Simulation summary

Q: What does HSE06 give for a (010) slab of SnCd₂O₄ (about 10 Å thick, with Mg for the outermost Cd)?
A: The IP is 7.64 eV.

Q: What does PBEsol give for a (112̄0) slab of GaInN₂ (about 8 Å thick (on the ordered crystal's own axes), with Al for the outermost In)?
A: The CBM depth below vacuum is 4.55 eV.

Task: estimate the PBEsol result for neutral Bi_{Sb} (next to 3 Sb and 3 Te) in Ge₂BiSb₃Te₈ in P1, #1 (28-atom cell).
Answer: average outward relaxation of the first-neighbor shell around the defect 0.056 Å and largest atomic shift in the host crystal 0.145 Å

Q: What does PBEsol give for neutral Si_{Ge} (site 1 of 2) in GeSi₃ in R3m, #160 (32-atom cell)?
A: The calculated largest gap near EF is 0.434 eV and the calculated energy gap between occupied and unoccupied states is 0.434 eV.

Q: What does SCAN give for wurtzite CdTe in P63mc?
A: The calculated Eg (direct) is 0.974 eV.
Experimentally, CdTe (wurtzite, P63mc) has a band gap of 1.53 eV (nanostructure, micro-photoluminescence).

Task: estimate the PBE+D3(BJ) result for a 2D sheet of Sn₂S₃Se in C2/m, #12 (2 layers).
Answer: IP 6.12 eV

Task: estimate the r2SCAN result for AcH₂ in Fm3̄m, #225.
Answer: density of states N(E) averaged over approximately EF ± 0.4 eV 0.279 states/eV per atom

Q: What does r2SCAN give for Mg₄CaSr in P6₃mc, #186 (remark: doubtful)?
A: The density of states N(E) averaged over approximately EF ± 0.4 eV is 0.689 states/eV per atom.

Task: estimate the PBEsol result for Li substituting for Mg in MgZnO2 in P-6m2 (1 in 8).
Answer: length of lattice vector a 3.477 Å, lattice parameter c 4.228 Å, mean distance between the dopant and its 5 nearest neighbours 2.093 Å and change in average atomic volume -1.124 %

Task: estimate the r2SCAN result for the cubic BAs (110) surface in F4̄3m, #216 (15.2 Å film).
Answer: IP 5.28 eV

Q: What does r2SCAN give for the half-Heusler PtTiGe (110) surface in F4̄3m, #216 (4.2 Å film)?
A: The surface energy is 1.96 J/m2.

Q: What does LDA give for BN in P6̄m2, #187?
A: The CBM effective mass is 0.78 m₀.

Task: estimate the PBE+D3 result for Sb_{S} (site 2 of 3) in ZnCd₅S₅Se in P2, #3 (1 in 10).
Answer: calculated largest gap near EF 0.218 eV and calculated energy gap between occupied and unoccupied states 0.000 eV

Task: estimate the PBEsol result for the NbTaMgO₆ (100) surface in P4̄2₁m, #113 (4.7 Å film).
Answer: IP 7.99 eV

Task: estimate the PBE result for Si_{Ga} (site 5 of 5) in AlGa₅Sb₆ in P1, #1 (1 in 10).
Answer: substitutional energy 1.03 eV

Task: estimate the LDA result for the (10-10) surface of 4H-SiC in P63mc (8.0 Å film, hydrogen-capped).
Answer: CBM depth below vacuum 2.50 eV